Calculated properties

Task: estimate the PBEsol result for BaSrTa2O6 (Amm2) (on the lattice of BaSrRu2O6).
Answer: density of states within about 0.2 eV of the Fermi level 0.273 states/eV per atom

Q: What does LDA give for WMo3Se8 (Pmm2) ((010) biaxial strain, ε = +1.5%)?
A: The calculated smallest direct gap is 1.188 eV.

Q: What does HSE06@PBE give for GaAl5P2Sb4 (Cm) (+4.5% uniaxial strain along [010])?
A: The calculated smallest direct gap is 0.820 eV.

Q: What does HSEsol give for BaSrTi2O6 (Fm-3m)?
A: The calculated smallest direct gap is 3.062 eV.
In the lab, BaSrTi2O6 (alloy, Pm-3m) shows a smallest direct gap of 3.96 eV (film, optical transmittance).

Task: estimate the MACE-MPA-0 (machine-learned potential) result for Lu2Sn2O7 (Fd-3m).
Answer: bulk modulus 206 GPa

Q: What does PBEsol give for HfSi2 (Immm)?
A: The volume is 15.7 Å³/atom.
Experiment gives HfSi2 (Cmcm) a volume of 16.23 Å³/atom (diffraction).

Q: What does PBEsol give for AuCu3Sn4 (P2/m) ((001) biaxial strain, ε = +0.5%)?
A: The longest distance from Au to its first shell of neighbours is 2.814 Å and the strain normal to the (001) plane is -0.663 %.

Q: What does PET-OMat-S (machine-learned potential) give for HfCoNiSi2 (I-4m2) ((001) biaxial strain, ε = -1.2%)?
A: The volume is 13.3 Å³/atom.

Task: estimate the LDA result for fluorite-type SiO2 (Fm-3m).
Answer: formation energy -2.05 eV/atom
In experiments on SiO2 (alpha, P3121), the formation enthalpy is -910.94 kJ/mol, or -3.1471 eV/atom (298 K).

Q: What does GFN1-xTB (tight binding) give for Pt2SSe3 (P2/m) (-1.5% uniaxial deformation along [010])?
A: The volume is 18.2 Å³/atom.

Q: What does PBE give for MoCrSb4 (P2) ((010) biaxial strain, ε = -1%)?
A: The density of states within about 0.4 eV of the Fermi level is 0.632 states/eV per atom, the largest spin moment on one atom is 2.701 μB, the energy relative to the unstrained cell is 2.613 meV/atom and the mean in-plane stress, positive in tension is -1.845 GPa.

Task: estimate the PBEsol result for 3C-GeC ((110) biaxial strain, ε = -2.25%).
Answer: static dielectric constant 10.7

Q: What does PBE0@PBE give for TaCl2I2 (Immm)?
A: The calculated band gap is 2.62 eV.

Q: What does r2SCAN+D3(BJ) give for GeGa2Te4 (R-3m) (at 4.5 GPa)?
A: The density of states within about 0.2 eV of the Fermi level is 0.436 states/eV per atom.

Q: What does r2SCAN give for Pb3Zr2TiO9 (Amm2) (at 6 gigapascals)?
A: The hole mass (harmonic mean over directions) is 0.538 m_e.

Q: What does PBE+D3 give for HgZnSnS4 (I-4) (-4.5% uniaxial strain along [110])?
A: The calculated band gap is 1.28 eV.

Q: What does WC give for ZrSn3S8 (R-3m) (+0.8% uniaxial deformation along [0001])?
A: The calculated band gap is 0.50 eV.

Task: estimate the PBE result for polar orthorhombic HfO2 (Pca2_1) (+3% uniaxial deformation along [100]).
Answer: hole mass (harmonic mean over directions) 2.362 m_e, energy relative to the unstrained cell 7.587 meV/atom and uniaxial stress, positive in tension 6.757 GPa

Q: What does r2SCAN give for MnNi2Sn3O9 (C2/c)?
A: The net magnetic moment is 0.00 μB/atom.

Q: What does PBEsol give for Zn2InAl3O8 (R-3m) (sheared by +3.6% between the [1-100] and [0001] axes)?
A: The hole mass (harmonic mean over directions) is 1.701 m_e, the energy relative to the unstrained cell is 3.298 meV/atom and the shear stress is 2.850 GPa.

Q: What does r2SCAN give for La2RuGaO6 (I4/m)?
A: The net magnetic moment is 0.10 μB/atom.

Task: estimate the r2SCAN result for Mg2ZnO3 (P-3m1) (-0.5% uniaxial deformation along [0001]) (remark: without LO-TO splitting).
Answer: highest zone-center phonon frequency 637 cm-1

Task: estimate the PBEsol result for In3Ga (Cmmm) (at 2 GPa).
Answer: longest distance from In to its first shell of neighbours 3.322 Å and change in volume -3.732 %

Q: What does PBE+U give for TlMnO2F2 (C2/c)?
A: The net magnetic moment is 0.67 μB/atom.